Simulation summary

crystal  symmetry  system  functional  result  measured
Co2CaO4  P21/m  (201) slab, no spin  r2SCAN+rVV10  specific surface energy 1.57 J/m²  -
GaIrNbLi  F-43m  -  r2SCAN+rVV10  modulus of rigidity 91 GPa; Young modulus 235 GPa  -
SnO2 (tin dioxide)  Pbca  -  HSE06+D3  theoretical Eg 2.81 eV  SnO2 (tetragonal, P42/mnm): band gap = 3.54 eV (300 K)
ZnBeO2  I-42d  temperature: 300, mass of: Be, mass: 65.4  Boltzmann equation in r2SCAN, with Be's mass set to 65.4  directionally averaged κL at 300 K from the r2SCAN phonon BTE with one element's mass altered 29.77 W/m·K; lattice thermal conductivity along the most conductive direction at 300 K (BTE, r2SCAN, atomic mass of one element changed) 31.67 W/m·K; minimum over directions of the lattice thermal conductivity κl at 300 K from r2SCAN Boltzmann transport with mass substitution on one element 25.96 W/m·K; lattice thermal conductivity anisotropy κ_max/κ_min at 300 K with one element's mass changed (BTE, r2SCAN) 1.22; direction-averaged κL at 300 K without isotope scattering (r2SCAN phonon BTE, modified atomic mass for one element) 31.06 W/m·K; r²SCAN BTE mode-averaged phonon linewidth normalized by frequency at 300 K with mass substitution on one element 1.21 %  -
Pt3Sn2Sb  Cmcm  -  r2SCAN, intrinsic part, bands filled at 300 K  r2SCAN SHC 254 ħ/e S/cm; unconventional spin Hall conductivity (r²SCAN, spin polarisation along the spin flow) 329 ħ/e S/cm  -
V2Mn2BaO8  R-3  -  r2SCAN+U  formation energy -2.57 eV atom⁻¹  -
Si3O6At  C2/m  -  r2SCAN+rVV10  theoretical Eg 1.85 eV  -
Bi2OF4  P-1  -  the Bethe-Salpeter equation for an X-ray absorption spectrum (on r2SCAN's bands)  BSE absorption cross-section at the first O K-edge peak 3.37 Mb  -
NbS3 (niobium trisulfide)  P21/m  -  vdW-DF-cx  cell volume per atom 17.7 Å^3/atom  -
Zn2CdTe3  Cc  temperature: 600, bands: hse06, carriers: holes, doping: 19  AMSET without the carriers' screening of phonons (r2SCAN's bands fitted to HSE06's, with spin-orbit coupling)  Seebeck coefficient calculated with AMSET at 600 K and a hole concentration of 10¹⁹ cm⁻³ 368 μV/K; maximum p-type power factor at 600 K from AMSET 13.0 μW/(cm K²); p-type PF_max (AMSET, best axis, 600 K) 13.4 μW/(cm K²); ratio of the maximum p-type power factor along the best axis to the worst-axis power factor at the same carrier concentration (AMSET, 600 K) 1.1; ZT_max (p-type, T = 600 K, κph assumed) 0.52  -
CoMn3Hf2  P4332  -  r2SCAN, at 300 K with vibrations  r2SCAN volume at 300 K including vibrational effects 15.61 Å^3/atom  -
Zr3Pd  Cmcm  -  r²SCAN  formation energy -0.34 eV atom⁻¹  -
Mg2CuK3Si2O8  Pca21  -  HSE  theoretical min. direct gap 3.73 eV  -
Cu2La4O9  Pbcn  -  r2SCAN+U  net spin moment 0.00 μB per atom  -
Cd3Ag  P63/mmc  (10-10) slab  r²SCAN  workfunction 4.03 eV  -
Sn2RhCa  Cmcm  -  r²SCAN  width of the photon-energy range with indefinite permittivity 0.00 eV; chroma C* 1; L* value 72; color coordinate a* 0.00; yellowness (b*) 0.0; plasma energy (minimum over polarisation directions) 3.64 eV  -
MgO (magnesium oxide)  -  temperature: 300  Boltzmann equation in PBEsol  average lattice thermal conductivity at 300 K from the Boltzmann transport equation (PBEsol) 53.64 W/m·K; lattice thermal conductivity along the least conductive direction at 300 K (BTE, PBEsol) 53.64 W/m·K; κL,max/κL,min at 300 K from the PBEsol phonon BTE 1.00; mean relative phonon linewidth at 300 K (BTE, PBEsol) 0.77 %; interband tunnelling share of κ_lat at 300 K (Boltzmann equation, PBEsol functional) 0.41 %  thermal conductivity = 52 W/(m K) (300 K, handbook value)
Al3Sc2La3O12  Ia-3d  -  an optimally tuned hybrid (PBE-based, with a spin-orbit correction)  theoretical direct–fundamental bandgap difference (optimally tuned hybrid functional) 0.00 eV  -
AlInO3  Pnma  -  r²SCAN  B0 220 GPa  -
Bi2ZnCa  I4/mmm  -  r2SCAN+rVV10  cell volume per atom 27.1 Å^3/atom  -
ZrLiSe2  I41/amd  -  GGA-PBEsol  modulus of rigidity 43 GPa; Young modulus 109 GPa  -
CaZn9Si2  I41/amd  -  linear response in PBEsol  λe-ph 0.78  -
Pb3Sb4O9  R3c  -  r²SCAN  modulus of rigidity 12 GPa; Young modulus 30 GPa  -
InKTe2  I4/mcm  -  r²SCAN  theoretical Kane energy parameter of the lowest vertical band-to-band transition 0.00 eV  -
SnGa2Te  I-42d  (102) slab  r2SCAN+rVV10  specific surface energy 0.65 J/m²  -
SiS2 (silicon disulfide)  I-4  temperature: 300  r²SCAN  κL along c at 300 K (r2SCAN-BTE) 3.43 W/m·K  -
V4Ta2O9  P-3c1  -  r2SCAN+U  net spin moment 0.00 μB per atom  -
HgSiO3  R-3  -  r2SCAN0  theoretical Eg 5.70 eV  -
GeS2 (germanium disulfide)  I-42d  -  DD-r2SCANH with spin-orbit coupling  theoretical Eg 4.20 eV  GeS2 (phase not stated): band gap = 3.4 eV
SbS2  C2/m  (11-2) surface  r2SCAN+rVV10  specific surface energy 0.40 J/m²  -
Pt2Er Laves phase  -  -  the RPA on the rivals' mixture (on r2SCAN's orbitals)  RPA energy relative to competing phases 58 meV per atom  -
Cu4TeS3  I-42m  spin-orbit: if heavy  the Boltzmann equation for a metal (on r2SCAN's electron-phonon coupling, with PBEsol's spin-orbit correction)  resistivity due to phonon scattering at 300 K, calculated with the r2SCAN functional and any correction for spin-orbit interaction 43.10 μΩ·cm; r2SCAN electron-phonon resistivity at 300 K in the lowest-resistivity direction, including any SOC correction 42.45 μΩ·cm; ratio of worst-direction to best-direction resistivity in r2SCAN, after any SOC correction 1.02; r2SCAN electron mean free path at 300 K, including any spin-orbit correction 5.4 nm; Drude relaxation time at 300 K 9.3 fs; r2SCAN resistivity of a square wire of width 8 nm at 300 K, including any spin-orbit correction 70.7 μΩ·cm  -